LDA run on In2SeS (space group R3m, No. 160) finished: calculated largest spacing between adjacent energy levels near the Fermi level = 0.269 eV, calculated gap between the highest occupied and lowest unoccupied levels = 0.269 eV
PW91 run on face-centered cubic Pt, neutral lattice vacancy (v_Pt), supercell size: 27 atoms finished: near-Fermi-level density of states (DOS, window half-width ≈ 0.4 eV) = 1.470 states/eV per atom
PBE run on InScY2N4 (space group R-3m, No. 166) finished: length of lattice vector a = 3.389 Å, lattice parameter c = 32.54 Å
PBEsol+SOC run on C49-TiSi2, substitutional Sb on the Si site (Sb_Si) (12-fold site), Sb doping level: 25% finished: near-Fermi-level density of states (DOS, window half-width ≈ 0.4 eV) = 0.556 states/eV per atom
HSE06@PBE run on Sn2SeS3, freestanding sheet finished: ionization potential (IP) = 7.03 eV
PBEsol run on Ge4SSeTe2 (space group Cm, No. 8), (010) surface, slab thickness = 10.0 Å finished: ionization potential (IP) = 4.76 eV
HSEsol run on Sr4BaO5 (space group Immm, No. 71) finished: calculated largest spacing between adjacent energy levels near the Fermi level = 3.892 eV, calculated gap between the highest occupied and lowest unoccupied levels = 3.892 eV
PBE run on ZnMn (space group Pm-3m, No. 221), (110) surface, slab thickness = 12.5 Å finished: near-Fermi-level density of states (DOS, window half-width ≈ 0.2 eV) = 0.739 states/eV per atom, electron spin polarization in an energy window around E_F = -53.56 %, maximum spin magnetic moment on a single atom = 3.324 Bohr magnetons
PET-OMat-S (machine-learned potential) run on Mn2PAs (space group Pmc2_1, No. 26), (010) surface, slab thickness = 17.7 Å finished: E_surf = 1.76 J/m²
BLYP run on NiB (space group Cmcm, No. 63), (100) surface, slab thickness = 8.7 Å (remark: doubtful: it includes the strain energy of another functional's geometry) finished: E_surf = 1.64 J/m²
PBE run on In3NAs2 (space group P3m1, No. 156) finished: near-Fermi-level density of states (DOS, window half-width ≈ 0.4 eV) = 0.124 states/eV per atom
r2SCAN run on Cd2MgO3 (space group P3m1, No. 156), (11-20) surface, slab thickness = 5.2 Å finished: conduction band minimum below the vacuum level = 4.03 eV
WC run on rock-salt MgO, substitutional Sb on the Mg site (Sb_Mg), 1 in every 16 substituted (remark: doubtful: it includes the strain energy of another functional's geometry) finished: substitution energy = 8.47 eV
PBE run on SnFeCu2S4 (space group Fmm2, No. 42), substitutional Sb on the Sn site (Sb_Sn), 1 in every 4 substituted (remark: doubtful) finished: total magnetic moment per cell = 0.025 Bohr magnetons, maximum spin magnetic moment on a single atom = 3.115 Bohr magnetons
PBEsol run on Al3GaN4 (space group Pm-3m), O substituting for N (next to 6 Al), 1 in 16 finished: length of lattice vector a = 4.120 Å, average distance from the dopant site to its 6 nearest neighbors = 2.120 Å, change in average atomic volume = 1.875 %
PBEsol run on SbVO4 (space group I-4m2, No. 119) finished: length of lattice vector a = 3.895 Å, lattice parameter c = 9.854 Å
r2SCAN run on face-centered cubic Al finished: near-Fermi-level density of states (DOS, window half-width ≈ 0.4 eV) = 0.361 states/eV per atom
r2SCAN run on rutile TiO2 (space group P42/mnm), (100) surface, 11.5 Å film finished: ionization potential (IP) = 7.97 eV; vs experiment: TiO2 (P42/mnm): ionisation energy = 7.36 eV (single crystal, (001) face, photoelectron spectroscopy)
r2SCAN+rVV10 run on NiCoF4 (space group Cmmm, No. 65), (010) surface, slab thickness = 10.0 Å (remark: doubtful: it includes the strain energy of another functional's geometry) finished: E_surf = 0.36 J/m²
HSE06@PBE run on zinc-blende SiGe finished: calculated lowest direct bandgap = 2.463 eV
PBEsol run on Ca6As2ICl2Br3 (space group Pmm2) finished: enthalpy of formation = -1.89 eV per atom
PBE run on In2Al4As5P (space group Cm, No. 8) finished: incompressibility = 63 GPa
LDA run on Al3Ni (space group P-6m2, No. 187), substitutional Cu on the Ni site (Cu_Ni), Cu doping level: 25% finished: near-Fermi-level density of states (DOS, window half-width ≈ 0.4 eV) = 0.405 states/eV per atom
PBE run on Zn4Li4As3P (space group P-43m, No. 215) finished: enthalpy of formation = -0.53 eV per atom